DFT results

According to PBE, NaGaSi2O6 [C2/c] (+2.25% uniaxial strain along [010]) has an atomic volume of 11.1 Å³/atom. In the lab, unstrained NaGaSi2O6 (C2/c) shows a volume of 10.40 Å³/atom (145 K, diffraction).
According to SevenNet-l3i5 (machine-learned potential), ordered In0.5Ga0.5N [P3m1, trigonal] (+2% biaxial strain parallel to (0001)) has an elastic strain energy of 9.396 meV per atom and an average of the two in-plane principal stresses (tension taken as positive) of 5.241 GPa.
According to PBE, NaLiNb2S6 [R3, rhombohedral] has an atomic volume of 21.0 Å³/atom.
According to PBE, Ba4PbSn5O15 [P4/mmm] has an a of 4.177 angstrom, a cell parameter along the c axis of 20.87 angstrom, a ρ of 7.251 g/cc, a mean distance to the closest neighbouring atom of 2.257 angstrom, a minimum distance from Sn to its nearest neighbors of 2.049 angstrom and a maximum first-shell Sn–neighbour separation r_max of 2.098 angstrom.
According to MACE-MPA-0 (machine-learned potential), ZrTi5 [P-6m2, hexagonal] (at p = 10 GPa) has an atomic volume of 17.0 Å³/atom.
At the LDA level, LaPb2NbO6 [Pmm2, orthorhombic] shows a conduction-band effective mass of 0.40 m0.
According to PBE, ordered Cd0.5Hg0.5S [P3m1, trigonal] has a polycrystalline shear modulus in the Voigt-Reuss-Hill approximation of 16.28 GPa, a Young's modulus E in the Hill approximation of 44.23 GPa, an elastic constant C11 of 75.79 GPa, an elastic constant C12 of 44.29 GPa and an elastic constant C13 of 35.95 GPa.
According to PBE, SnSi2O6 [C2, monoclinic] has an atomic volume of 14.9 Å³/atom.
According to PBE, Ba3HfTi2O9 [Pmm2, orthorhombic] (+1.2% biaxial strain parallel to (100)) has a maximum first-shell Ba–neighbour separation r_max of 3.060 angstrom and a strain along the (100) plane normal of -0.704 %.
According to SevenNet-0 (machine-learned potential), InGaSb2 [P3m1] (+2% biaxial strain in the (0001) plane) has a lowest zone-center optical phonon frequency (negative if imaginary) of 42.35 1/cm.
According to PBE, K3Cl2Br [P-3m1, trigonal] (+2% biaxial strain parallel to (0001)) has an atomic volume of 29.8 Å³/atom.
At the PBE level, WCrB8 [C2/m, monoclinic] (+2.4% biaxial strain parallel to (001)) shows a density of states N(E) averaged over approximately E_F ± 0.2 eV of 0.130 states/eV per atom, an elastic strain energy of 17.14 meV per atom and an average of the two in-plane principal stresses (tension taken as positive) of 13.80 GPa.
At the PBE level, ZrTa3Si4 [Pm] shows a density of states N(E) averaged over approximately E_F ± 0.2 eV of 0.533 states/eV per atom.
At the GW (G0W0 from PBE) level, CuPt-ordered GaAlAs2 [R3m] (-4.5% uniaxial strain along [0001]) shows a calculated bandgap of 1.15 eV.
According to PBE, TaS [Pnma, orthorhombic] has a ρ of 11.12 g/cc, a mean distance to the closest neighbouring atom of 2.513 angstrom, an a of 6.449 angstrom, a cell length b of 3.306 angstrom, a cell parameter along the c axis of 5.965 angstrom and a mean distance between the tantalum site and the 6 closest atoms of 2.560 angstrom. As measured, TaS (phase not stated) has a density of 9.2 g/cm³.
According to PBE, AlB2-type VB2 has a ρλ figure of merit for basal-plane transport of 7.802 10⁻¹⁶ Ω m² and a ρ_0λ along c of 6.298 10⁻¹⁶ Ω m².